Simulation summary

PBE+D3(BJ) predicts that As1 I2 S1 Sb1 Se1 [P2<sub>1</sub>, no. 4] (2/2 superlattice) has a volume of 28.7 Å³/atom.

rigid-ion Morse (force field) gives tetragonal perovskite barium titanate (remark: doubtful) a volume of 12.8 Å³/atom. Experimentally, it has a volume of 12.85 Å³/atom (diffraction).